Crystal  Space group  Theory  Result  experiment
orthorhombic Na4Mg5Se5Cl4  Pmmn, No. 59  r²SCAN  E_f -1.7 eV atom⁻¹  -
Al2Ge2Te5  P-3m1  r²SCAN+rVV10  largest principal effective mass of holes 10.82 m₀; vertical energy spacing from the valence band edge to the next band below 0.93 eV; minimum energy separation to the next conduction band for states near the CBM 0.38 eV; smallest energy separation to the next band among states near the valence band maximum 0.48 eV; average in-plane hole effective mass 0.47 m₀  -
Si12O23  P1  r²SCAN  E_f -2.9 eV atom⁻¹  -
cubic TiCu4Ag  F-43m, No. 216  r²SCAN  ρ_calc 8.62 g cm⁻³; E_compound − E_competing phases 42 meV/atom; atomisation energy per atom 3.89 eV atom⁻¹; DOS at the Fermi level 0.82 per eV per atom  -
tetragonal K2Nb2O5  P4/mmm, No. 123  r²SCAN  spectral width of the transparent region above the lowest plasmon frequency 1.19 eV; hyperbolic bandwidth 0.76 eV; C* value in CIELAB colour space 24; L* 57; a* (CIE 1976 L*a*b*) 7; b* component in CIE L*a*b* color space 24  -
orthorhombic CuAuS  Cmme, No. 67  r²SCAN  E_f -0.1 eV atom⁻¹  -
tetragonal Zr2Pt  I4/mmm, No. 139  GGA-PBEsol  resistivity of a square wire of width 8 nm at 300 K 31.9 uOhm cm  -
cubic CaZrHg6  Fm-3m, No. 225  r²SCAN  total magnetic moment per atom 0.0 μB per atom  -
rosiaite-type PbSb2O6  -  r²SCAN  total magnetic moment per atom 0.0 μB per atom  -
RaCa2F6  Immm  HSE06  E_f -3.9 eV atom⁻¹  -
rhombohedral Ca2SbI  R-3m, No. 166  r²SCAN, of the electrons alone, at long wavelengths  optical birefringence 0.164; refractive index n 2.470  -
NaGaH4  Cmcm  r²SCAN  dominant Raman peak position (1500–3000 cm⁻¹ window) 1909 1/cm; absolute Raman efficiency of the dominant line in the 1500–3000 cm⁻¹ window 433.1 10⁻⁹ per cm and steradian; total Raman dS/dΩ (non-LO modes, 1500–3000 cm⁻¹) 998.5 10⁻⁹ per cm and steradian; integrated intensity of the strongest Raman peak between 1500 and 3000 cm⁻¹ relative to the whole spectrum 35 %  -
ThIrSb  P63mc  r²SCAN  ρ(300 K) for 8 nm × 8 nm wire from r2SCAN 130.8 uOhm cm  -
P2-NaCoO2  P63/mmc, No. 194  r²SCAN+U  volume 9 Å³ per atom  -
orthorhombic Yb3Ga8  Immm, No. 71  r²SCAN  calculated VBM–CBM gap 0.0 eV  -
orthorhombic perovskite NaCoF3  -  r²SCAN+U  volume 12 Å³ per atom  volume = 11.83 Å³/atom (293 K, diffraction)